SnSi5C6 (P3m1), N substituting for C (site 1 of 6), 4.17% N / r2SCAN meta-GGA (remark: doubtful) / net spin moment of the cell: 0.457 μB / largest spin moment on one atom: 0.019 μB
Al10Ga2C3 (C2, #5) / DFT (PBE) / formation energy: 0.29 eV per atom
MgCdB4H16 (Cmm2) / r2SCAN meta-GGA (remark: doubtful: the cell and its end members may not have kept one structure) / energy of mixing from MgB2H8 and CdB2H8 in the P42nm structure: 0.348 meV/atom
GeP (germanium monophosphide) (C2/m, #12), sheet, 1 monolayer / HSE06@PBE / electron affinity: 3.61 eV
(11-20)-oriented CdHgZnSe3 surface (P3m1, #156), 8.6 Å thin film / DFT (PBE) / electron affinity: 4.51 eV
ordered Ta0.25Nb0.75C (Pm-3m, #221), neutral Vac(Ta), 32-atom supercell, elemental reference states / r2SCAN meta-GGA (remark: doubtful: it includes the strain energy of another functional's geometry) / formation energy: 4.45 eV
Ni2Cu3 (C2/m) / DFT (PBEsol) / lattice constant a: 8.254 Å / lattice constant b: 2.497 Å / lattice constant c: 6.116 Å / density: 9.336 g/cm³ / mean distance to the nearest neighbour: 2.463 Å / β of the conventional cell: 119.6 °
SnSi3C4 (P3m1), (11-20) surface, 8.0 Å film / HSE06@PBE / calculated smallest direct gap: 1.114 eV
LiCrSi2O6 (C2/c) / DFT (PBE) / largest spin moment on one atom: 2.352 μB [experimental value: LiCrSi2O6 (monoclinic pyroxene, low-temperature, P21/c): ordered moment = 2.06 μB (powder, for Cr, neutron diffraction)]
GeTe (germanium(II) telluride) (P63/mmc, #194), (10-10) facet, 11.0 Å thin film / DFT (PBEsol) / work function: 4.47 eV [experimental value: GeTe (R3m): work function = 4.8 eV (2e+20 carriers per cm³, p-type, from Al-Al2O3-GeTe junction, tunnelling)]
Cs2PbCdBr6 (P4/mmm, #123) / DFT (PBE) (remark: doubtful: it includes the strain energy of another functional's geometry) / formation energy: -1.36 eV per atom
ScInGaN3 (P3m1, #156), Si(Ga), 1 in every 4 substituted / DFT (PBEsol) / substitution energy: 0.18 eV
(110)-oriented rock-salt calcia surface, 6.8 Å thin film / r2SCAN meta-GGA / ionization potential: 3.85 eV
InN (indium mononitride) (F-43m, #216) / HSE06 hybrid DFT / calculated band gap: 0.37 eV [experimental value: band gap = 0.61 eV (zincblende, direct)]
SiSe2 (silicon(IV) selenide) (I-42d, #122), (110) facet, 8.5 Å thin film / DFT (PBE) / mean distance to the nearest neighbour: 2.230 Å / distance between the film's outermost nuclei: 8.326 Å / shortest distance between two atoms: 2.094 Å
Sc3InN4 (Cmmm), neutral Sc vacancy (site 2 of 2), 32-atom cell, from the pure elements / DFT (PBEsol) / formation energy: 9.45 eV
WMoS4 (P-3m1), neutral Mo interstitial, 48-atom cell, from the pure elements / SevenNet-l3i5 (machine-learned potential) (remark: doubtful: it includes the strain energy of another functional's geometry) / formation energy: 1.44 eV
SnGe4Si (P3m1), (11-20) surface, 8.2 Å film, hydrogen-capped / r2SCAN meta-GGA (remark: doubtful: it includes the strain energy of another functional's geometry) / surface energy relative to the bulk and H2 molecules: 0.264 J/m²
In (indium metal), (0001) film, ca. 14 Å thick, outermost indium exchanged for germanium / DFT (PBE) (remark: doubtful) / mean distance to the nearest neighbour: 3.030 Å / height between the outermost atoms: 9.670 Å / distance from a replaced site to the nearest atom of the rest of the film: 2.976 Å
(100)-oriented ε-hafnium(II) hydride surface, 5.2 Å thin film / optB88-vdW / density of states within about 0.2 eV of the Fermi level: 0.306 states/eV per atom
(111)-oriented L12 PtNi3 surface, 8.3 Å thin film / DFT-LDA / density of states within about 0.2 eV of the Fermi level: 1.727 states/eV per atom / spin polarisation near the Fermi level: -66.88 % / largest spin moment on one atom: 0.720 μB
Li2AuNiO4 (I-4m2, #119) / DFT (PBE) / calculated band gap: 0.00 eV
Rh2Sn (Pnma), (100) surface, 8.3 Å film / PET-OMAD-S (machine-learned potential) / surface energy: 1.72 J/m²
rock-salt zinc monoxide, neutral H(i), 32-atom cell, Zn-rich growth conditions / DFT-LDA (remark: doubtful: it includes the strain energy of another functional's geometry) / formation energy: 1.39 eV
(11-20)-oriented ordered MgS0.5Se0.5 surface (R3m, #160), 10.3 Å thin film / DFT (PBE) / ionization potential: 6.12 eV
C40 tantalum digermanide / rVV10 / density of states within about 0.2 eV of the Fermi level: 0.364 states/eV per atom
ordered Si0.5Ge0.5 (Pmma, #51), As(Ge) (next to 2 Ge and 2 Si), 1 in every 16 substituted / PET-MAD-S 1.6 (machine-learned potential) / substitution energy: 0.30 eV
Sb2S3 (C2/m), sheet, 3 layers / PBE+D3(BJ) / ionization potential: 5.77 eV
BiSb3SeTe5, neutral Vac(Te) (site 2 of 5) in a sheet, 20-site supercell / r2SCAN meta-GGA (remark: doubtful) / electron affinity: 4.39 eV
W3MoSi8 (P2/m), Nb substituting for W (site 1 of 2), 1 in 6 / DFT (PBEsol) / substitution energy: -0.34 eV
Tl2O (dithallium oxide) (R-3m, #166), sheet, 1 monolayer / PBE+D4 / electron affinity: 3.83 eV
Sc5InN6 (P2/m), S substituting for N (site 3 of 4), 1 in 12 / DFT (PBE) / lattice constant a: 5.659 Å / lattice constant b: 3.265 Å / lattice constant c: 7.973 Å / mean distance from the doped site to its 6 nearest neighbours: 2.444 Å / change in volume per atom: 4.142 %